Computed values

Compound; Symmetry; System; Theory; Calculated energy band gap [eV]; expt.
L12 PdCu₃; No. 221; +2% uniaxial strain along [001]; N12-SX; 0.00; unstrained PdCu3 (Fm-3m): band gap 0 eV (a metal, no gap)
pyrochlore indium disilicate; -; +2% biaxial strain in the (001) plane; revM06; 5.57; -
BaPbO2; P4/mmm; -; HSE06; 1.24; -
Ta7Co; Pm-3; +1.5% biaxial strain in the (001) plane; HSE06; 0.00; -
Mg₂ZrGeN₄; No. 10; -; PBEsol; 0.74; -
TiW₂Al₅; No. 123; -0.5% uniaxial strain along [110]; HSE06; 0.00; -
Ba2Mg6In; P-3m1; -; HISS; 0.00; -
HfNb₃In₂; No. 1; -2% biaxial strain in the (001) plane; HSE06; 0.00; -
Ga₅AlN₃As₃; No. 156; -; LAK; 0.00; -
ordered Pb₃Cd₂Se₂Te₀.₅S₂.₅; No. 6; -3% uniaxial strain along [100]; LC-ωPBE; 4.64; -
MoTiCSi; No. 160; at 3 GPa; LAK; 0.00; -
C₂₀H₁₆Cl₄Cu₄N₄; No. 2; -; PBEsol+D3(BJ); 1.20; -
alpha-zinc pyrovanadate; No. 15; -; M06-SX; 4.62; -
TaSn₄S₆Se₄; No. 156; -; optB86b-vdW; 0.00; -
Zr₂TiPd₂Ni₂As₄; No. 6; +3% biaxial strain in the (001) plane; HSE06; 0.00; -
Na₂PbSiSe₄; No. 121; -; PBEsol; 0.59; -
C10H8Br2Cl2N2Pt; P-1; -; r2SCAN; 2.28; -
Sb₂B₃N₅; No. 119; -; HSE06; 0.00; -
ScBi3Sb2Se9; P3m1; -; PBE0; 1.22; -
Ag₂ZnSnS₄ (silver zinc tin sulfide); No. 5; -; r2SCAN50; 4.21; -
InAl4As4Sb; I-4m2; -; SCAN; 1.23; -
Y₂Ni₂Zn; No. 71; +2.25% shear strain between [100] and [010]; HSE06; 0.00; -
BaZrPI; No. 160; -; MS0; 0.00; -
B₇NP₆; No. 119; -; HSE06; 1.35; -
LuPt₇; No. 225; -; HSE06; 0.00; -
AgAlSe₂ (silver aluminium selenide); No. 40; -; HSE06; 0.57; AgAlSe2 (I-42d): band gap 2.55 eV
CdI2-type hafnium diselenide; -; +2.25% shear strain between [11-20] and [1-100]; evGW@r2SCAN; 1.46; unstrained HfSe2 (CdI2 type, P-3m1): band gap 1.13 eV (indirect, optical absorption)
β-GaSe; P63/mmc; -0.5% uniaxial strain along [0001]; r2SCAN; 1.47; unstrained GaSe (P63/mmc): band gap 1.98 eV (295 K, optical absorption)
AgCu₄NiSn₂; No. 6; +1% biaxial strain in the (010) plane; PBEsol; 0.00; -
CaWMnP₂; No. 119; +2% uniaxial strain along [100], other dimensions held; PBEsol; 0.00; -
HRhS₂; No. 31; +0.8% biaxial strain in the (010) plane; HSE06+D3; 1.44; -
Al₉Y₃N₂; No. 164; -; HSEsol; 0.00; -